With RPBE, we obtain for InAlPSb(11-20) surface [R3m] (10.5 Å slab) an electron affinity (EA) of 4.08 eV. With DFT-PBE, we obtain for a two-dimensional structure of PtS2 [P-3m1] (3-layer slab) an electron affinity (EA) of 4.64 eV. Calculations on a (11-20)-oriented film of LiGaSe2 (~8 Å thick, indexed on the ordered crystal's axes, outermost Se replaced by Te) with hybrid DFT (HSE06) yield an electron affinity (EA) of 4.14 eV. With DFT-PBE, we obtain for the (110) surface of MgHfN2 [I-42d] (8.6 Å film) an electron affinity (EA) of 2.67 eV. With HSE06@PBE, we obtain for layered hexagonal AlN(10-10) surface [P63/mmc] (5.7 Å slab) an electron affinity (EA) of 2.94 eV. As measured, AlN (wurtzite, P63mc) has an electron affinity of 1.9 eV (298 K). Calculations on LiNbO3-type LiTaO3(11-20) surface (5.1 Å slab) with DFT-PBE yield an electron affinity (EA) of 2.36 eV. Calculations on a two-dimensional structure of CdCl2-type CoCl2 [R-3m] (1L nanosheet) with rVV10 yield an electron affinity (EA) of 6.06 eV. With HSE06@PBE, we obtain for a two-dimensional structure of Sb4S3Se3 [P2/m] (2-layer slab) an electron affinity (EA) of 4.79 eV. With DFT-PBEsol, we obtain for BaZnAsF(1 0 0) surface [P4/nmm] (6.3 Å slab) an electron affinity (EA) of 2.89 eV. With PBE+D3(BJ), we obtain for a two-dimensional structure of ReSSe [P-1] (1L nanosheet) an electron affinity (EA) of 3.94 eV. Calculations on beta-Sn3N4(0001) surface (8.7 Å slab) with LAK yield an electron affinity (EA) of 5.66 eV. With PW91, we obtain for the (11-20) surface of ZnSiN2 [R3m] (7.7 Å film) an electron affinity (EA) of 4.16 eV. With DFT-PBEsol, we obtain for the (11-20) surface of wurtzite InP [P63mc] (8.4 Å film) an electron affinity (EA) of 4.00 eV. Experiment gives InP (F-43m) an electron affinity of 4.4 eV (300 K). Calculations on Nb2O5(0 1 0) surface [Pmmn] (12.9 Å slab) with BLYP yield an electron affinity (EA) of 4.25 eV. Measurements on Nb2O5 (phase not stated) find an electron affinity of 4.33 eV. With DFT (LDA), we obtain for a two-dimensional structure of CdI2-type HfSe2 (5-layer slab) an electron affinity (EA) of 5.38 eV. Calculations on a two-dimensional structure of Bi5SbSeTe8 [Cm] (2-layer slab) with PBE+D3(BJ) yield an electron affinity (EA) of 4.49 eV. With MS2, we obtain for sphalerite-type CdSe(1 1 0) surface (8.8 Å slab) an electron affinity (EA) of 4.22 eV. When CdSe (P63mc) is measured, the electron affinity is 4.95 eV (approximate value). With DFT (r2SCAN), we obtain for HfSnO4(0 1 0) surface [P21/m] (7.0 Å slab) an electron affinity (EA) of 4.14 eV. Calculations on a two-dimensional structure of α-PtO2 [P-3m1] (2-layer slab) with DFT-PBEsol yield an electron affinity (EA) of 5.69 eV. Calculations on KCrS2(11-20) surface [R-3m] (7.2 Å slab) with DFT-PBEsol yield an electron affinity (EA) of 3.20 eV. With HSE06@PBE, we obtain for the (010) surface of NaLiSb2Se4 [Cm] (14.3 Å film) an electron affinity (EA) of 4.35 eV. With DFT-PBE, we obtain for Pb2O3(0 1 0) surface [P21/c] (5.8 Å slab) an electron affinity (EA) of 4.41 eV. With SCAN, we obtain for the (11-20) surface of Al2PSb [R3m] (8.2 Å film) an electron affinity (EA) of 4.27 eV. Calculations on a two-dimensional structure of WMoSe4 [Pmmn] (2-layer slab) with r²SCAN+rVV10 yield an electron affinity (EA) of 3.96 eV. Calculations on a two-dimensional structure of PbFI (in-plane strain εxx = εyy = +1.5%) with DFT-PBE yield an electron affinity (EA) of 4.35 eV. With PBE+U, we obtain for ScCu3In2O6(0 1 0) surface [C2/m] (4.9 Å slab) an electron affinity (EA) of 3.78 eV. Calculations on a sheet of α-SnSe [Pnma] (1 layer) with rev-vdW-DF2 yield an electron affinity (EA) of 3.56 eV. Experimentally, SnSe (orthorhombic (GeS-type, Pnma)) has an electron affinity of 4.03 eV ((100) face, photoemission plus optical absorption). With LAK, we obtain for a (110)-oriented film of BN (thickness ~8 Å, Al replacing the outermost B atoms) an electron affinity (EA) of 2.53 eV. With DFT (LDA), we obtain for a sheet of NiSO [R3m] (1 layer) (remark: doubtful) an electron affinity (EA) of 5.11 eV. With DFT-PBE, we obtain for the (100) surface of MgZnO2 [C2/m] (19.3 Å film) an electron affinity (EA) of 3.00 eV. Calculations on a sheet of PbBrI [P3m1] (1 layer) with rev-vdW-DF2 (remark: doubtful) yield an electron affinity (EA) of 4.01 eV. Calculations on a two-dimensional structure of SnSSe [P3m1] (5-layer slab) with DFT (LDA) (remark: doubtful) yield an electron affinity (EA) of 5.86 eV.